Ca$_{3}$SSe$_{2}$ (P$\bar{6}$m2, no. 187) (P$\bar{6}$m2 chemical order, 38% hetero-pairs) was studied in HSE06@PBE, where its calculated band gap equals 3.3 eV.

In experiments on LaOS (Cmce), a = 13.215, b = 5.943, c = 5.938 Å (diffraction, on the paper's own axes). Within DFT-r2SCAN, LaOS (Cmce, no. 64) ((001)-plane biaxial strain: -1.5%) is found to have a lattice parameter along the a axis of 13.06 angstrom, a lattice parameter b of 5.855 angstrom, a c lattice constant of 6.005 angstrom, a calculated density of 5.411 g/cm^3, an avg. NN distance r$_{NN}$ of 2.281 angstrom and a distance from lanthanum to the closest atom in its first coordination shell of 2.379 angstrom.

Within DFT-PBE, Ba2LaFe3O9 (P-3m1) (at 5 GPa) is found to have a DOS near E$_{F}$ (about ±0.4 eV) of 0.291 states/eV per atom, a spin polarization ratio near the Fermi energy of -43.24 % and a maximum atom-resolved spin moment of 2.816 μ_B.

ordered Hf$_{0.5}$Zr$_{0.5}$O$_{2}$ (P4/mmm, no. 123) was studied in SevenNet-0 (machine-learned potential), where its volume equals 11 A^3/atom.

Within DFT-r2SCAN, NSiTi$_{2}$ (R$\bar{3}$m, no. 166) ((11$\bar{2}$0)-plane biaxial strain: +2.25%) is found to have a c lattice constant of 19.98 angstrom, a calculated density of 4.444 g/cm^3, an avg. NN distance r$_{NN}$ of 2.248 angstrom, a distance from silicon to the closest atom in its first coordination shell of 2.741 angstrom, a longest Si–X distance (X = first-shell neighbor) of 3.021 angstrom and a strain along the (11$\bar{2}$0) plane normal of -1.928 %.

Within PET-OMat-S (machine-learned potential), AlHfW (P$\bar{6}$m2, no. 187) is found to have a minimum optical phonon frequency ω$_{min}$ at the Γ point (imaginary modes negative) of -90.27 cm-1.

O3-CrNaO$_{2}$ (-3% strain along [1$\bar{1}$00], no Poisson relaxation) was studied in DFT-PBEsol (remark: not the ground state; without LO-TO splitting), where its highest Γ-point phonon frequency equals 569 cm-1.

S$_{6}$SeSn$_{4}$Te (P3m1, no. 156) was studied in rev-vdW-DF2 (remark: doubtful: it includes the strain energy of another functional's geometry), where its formation energy per atom equals -0.1 eV/atom.

Within HSE06@PBE, AlB3N3As (Imm2) (on the lattice of AlB3N3P) is found to have a calculated band gap of 1.7 eV.

Bi$_{2}$GeSb$_{2}$Te$_{7}$ (P3m1, no. 156) was studied in rVV10 (remark: without LO-TO splitting), where its highest Γ-point phonon frequency equals 154 cm-1.

Within DFT-PBEsol, ordered GeS$_{0.5}$Se$_{0.5}$ (R$\bar{3}$m, no. 166) (under 0.5 GPa pressure) is found to have a (V − V$_{0}$)/V$_{0}$ of -0.687 %.

Within revPBE, AlCu$_{2}$O$_{4}$Sc (P$\bar{3}$m1, no. 164) is found to have a volume of 12 A^3/atom.

Within DFT-r2SCAN, ordered Cd$_{0.5}$Hg$_{0.5}$Te (Pmc2$_{1}$, no. 26) (+3.6% strain along [100], no Poisson relaxation) is found to have an avg. NN distance r$_{NN}$ of 2.866 angstrom, a distance from cadmium to the closest atom in its first coordination shell of 2.865 angstrom and a longest Cd–X distance (X = first-shell neighbor) of 2.883 angstrom.

Li2PbGeS4 (I-4) (-3% biaxial strain in the (001) plane, other dimensions held) was studied in DFT-PBEsol, where its hole effective mass (harmonic mean over directions) equals 0.912 m₀ and its mean biaxial stress (tension positive) equals -2.429 GPa.

CdSSeZn (P3m1, no. 156) was studied in DFT-PBEsol, where its volume equals 24 A^3/atom.

Within PBE+D3(BJ), ordered In$_{0.8}$Ga$_{0.2}$Bi (R3m, no. 160) ((0001)-plane biaxial strain: +0.75%) (remark: doubtful) is found to have a DOS near E$_{F}$ (about ±0.2 eV) of 0.113 states/eV per atom.

Within PBE+D3(BJ), ordered InSe$_{0.5}$S$_{0.5}$ (P6$_{3}$mc, no. 186) (under 4 GPa pressure) is found to have a (V − V$_{0}$)/V$_{0}$ of -9.605 %.

PtW (Pmma, no. 51) (lattice parameters set to WAg values) was studied in DFT-r2SCAN, where its avg. NN distance r$_{NN}$ equals 2.719 angstrom and its ⟨d$_{NN}$⟩ (Pt site, 12-fold coordination) equals 2.857 angstrom.

chalcopyrite GeP$_{2}$Zn (I$\bar{4}$2d, no. 122) (+1.5% strain along [001], no Poisson relaxation) was studied in DFT-PBEsol, where its avg. NN distance r$_{NN}$ equals 2.348 angstrom, its distance from germanium to the closest atom in its first coordination shell equals 2.344 angstrom and its longest Ge–X distance (X = first-shell neighbor) equals 2.344 angstrom.

Cl$_{4}$CsSc (P4$_{2}$/nmc, no. 137) ((001)-plane biaxial strain: +1%) was studied in PET-MAD-S 1.6 (machine-learned potential), where its strain energy equals 0.429 meV atom⁻¹ and its mean biaxial stress (tension positive) equals 0.172 GPa.

Experimentally, GeS (Pnma) has a formation enthalpy of -69 kJ/mol (orthorhombic). α-GeS was studied in vdW-DF-C09, where its formation energy per atom equals -0.6 eV/atom.

CGe$_{4}$Si$_{4}$Sn (R3m, no. 160) (under 2 GPa pressure) was studied in GFN1-xTB (tight binding), where its volume equals 21 A^3/atom.

Ba$_{2}$InSbSe$_{5}$ (Cmc2$_{1}$, no. 36) ((001)-plane biaxial strain: +3%) was studied in HSE06@PBE, where its calculated minimum direct band gap equals 1.822 eV.

Within SCAN, AlAsPTl (R3m, no. 160) is found to have a calculated minimum direct band gap of 0.386 eV.